First-principles data

Calculations on K2LiFeH6 in P4/mmm with PET-OMat-S (machine-learned potential) yield a bulk modulus of 29 GPa.
Calculations on cubic cesium hexafluoroaluminate with GGA-PBE yield a mean electron mass of 0.44 m_e.
With GGA-PBEsol, we obtain for Li4NiPdAs4 in C2/m (-1% biaxial strain in the (001) plane) a density of states within about 0.2 eV of the Fermi level of 0.196 states/eV per atom, an energy relative to the unstrained cell of 1.423 meV/atom and a mean in-plane stress, positive in tension of -1.224 GPa.
With SCAN, we obtain for Cs1 In1 Mo2 O8 in P-3m1, trigonal an energy of formation of -2.19 eV/atom.
Calculations on zinc-blende ZnSe with r2SCAN meta-GGA yield a bulk modulus of 66 GPa. In the lab, it shows a bulk modulus of 62.4 GPa.
With PBE+D3(BJ), we obtain for Cd1 Cl4 Zn1 in C2/m, monoclinic (+2.4% biaxial strain in the (100) plane) a lattice constant a of 11.62 Å, a lattice constant b of 3.780 Å, a lattice constant c of 6.613 Å, a density of 3.726 g/cm³, a mean distance to the nearest neighbour of 2.529 Å and a shortest distance from Cd to its first shell of neighbours of 2.653 Å.
With PBE+D3(BJ), we obtain for CdI2-type hafnium disulfide (+2.4% biaxial strain in the (0001) plane) a lowest optical phonon at the zone centre (negative if imaginary) of 145.2 cm⁻¹, a mean electronic relative permittivity of 8.445 and a long-wavelength refractive index (mean over directions) of 2.906. In experiments on unstrained HfS2 (CdI2 type, P-3m1), the electronic permittivity is 6.2 (in the basal plane, 298 K, infrared reflectance). In experiments on unstrained HfS2 (P-3m1), the refractive index is 2.49.
Calculations on 6H-silicon carbide with GGA-PBEsol yield a lattice constant a of 3.081 Å, a lattice constant c of 15.12 Å, a density of 3.216 g/cm³ and a mean distance to the nearest neighbour of 1.886 Å. Measurements on SiC (P63mc) find a = 3.082, c = 15.112 Å (α) and a density of 3.21 g/cm³ (6H).
Calculations on a two-dimensional crystal of cadmium iodide with DFT-LDA yield an ionization energy of 6.41 eV.
Calculations on ZrHf7Si8 in Pmmm with MS2 (remark: doubtful: it includes the strain energy of another functional's geometry) yield an energy of formation of -0.39 eV/atom.
Calculations on Heusler Co2MnSi with r2SCAN meta-GGA yield a density of states within about 0.2 eV of the Fermi level of 0.277 states/eV per atom, a mean Fermi velocity of 5.728 10⁵ m/s, a spin polarisation near the Fermi level of 99.17 %, a shear modulus (Hill average) of 129.8 GPa, a Young's modulus (Hill average) of 329.2 GPa and an elastic constant C11 of 355.4 GPa.
Calculations on Al1 N4 Sc2 Y1 in I4/mmm, tetragonal with GGA-PBE yield a lattice constant a of 4.616 Å, a lattice constant c of 8.837 Å, a density of 4.617 g/cm³ and a mean distance to the nearest neighbour of 2.155 Å.
Calculations on a two-dimensional crystal of Bi1 Br6 V1 (+3% uniaxial strain along a shortest lattice vector) with GGA-PBEsol yield an ionization energy of 5.53 eV.
With DFT-LDA, we obtain for Ta1 V1 in P-3m1, trigonal a density of states within about 0.2 eV of the Fermi level of 1.581 states/eV per atom and a mean Fermi velocity of 2.292 10⁵ m/s.
With LAK, we obtain for Al1 N4 Sc3 in R-3m, rhombohedral (remark: doubtful: it includes the strain energy of another functional's geometry) an energy of formation of -1.84 eV/atom.
Calculations on Al4 Ni3 in C2/m, monoclinic (+2.4% biaxial strain in the (100) plane, other dimensions held) with EAM (force field) yield an energy relative to the unstrained cell of 13.55 meV/atom and a mean in-plane stress, positive in tension of 6.032 GPa.
With GGA-PBE, we obtain for Al1 Cu2 In1 O4 in P-3m1, trigonal a density of 5.668 g/cm³, a mean distance to the nearest neighbour of 1.916 Å, a lattice constant a of 3.110 Å, a lattice constant c of 11.64 Å and a mean distance from the In site to its 6 nearest neighbours of 2.154 Å.
Calculations on YSc2Al3N6 in Cm with r2SCAN meta-GGA (remark: doubtful: it includes the strain energy of another functional's geometry) yield an energy of formation of -1.63 eV/atom.
With GGA-PBE, we obtain for C2 Si1 Ti1 in P3m1, trigonal (-3% uniaxial strain along [0001]) a lattice constant a of 3.226 Å, a lattice constant c of 10.33 Å, a density of 3.565 g/cm³, a mean distance to the nearest neighbour of 1.931 Å, a shortest distance from Si to its first shell of neighbours of 1.875 Å and a longest distance from Si to its first shell of neighbours of 1.950 Å.
With r2SCAN meta-GGA, we obtain for niobium nitride in P63mc, hexagonal a density of states within about 0.2 eV of the Fermi level of 0.256 states/eV per atom and a mean Fermi velocity of 3.183 10⁵ m/s.
With GFN1-xTB (tight binding), we obtain for a two-dimensional crystal of Pt1 S2 Se2 Zr1 (+4.5% uniaxial strain along a shortest lattice vector) a hole mass (harmonic mean over directions) of 1.383 m_e, an energy relative to the unstrained cell of 11.80 meV/atom and a uniaxial stress, positive in tension of 2.230 N/m.
Calculations on Al1 Sb2 Sc1 in P3m1, trigonal (at 4 GPa) with HSEsol yield a calculated band gap of 1.48 eV.
Calculations on Na3NbO8 in I-42m with r2SCAN+D3(BJ) yield a mean electronic relative permittivity of 2.754, a long-wavelength refractive index (mean over directions) of 1.660 and a birefringence (extraordinary less ordinary index) of 0.050.
Calculations on Hf1 N5 Ti2 Zr2 in C2/m, monoclinic (+2% biaxial strain in the (001) plane, other dimensions held) with SevenNet-0 (machine-learned potential) yield an energy relative to the unstrained cell of 17.52 meV/atom and a mean in-plane stress, positive in tension of 11.87 GPa.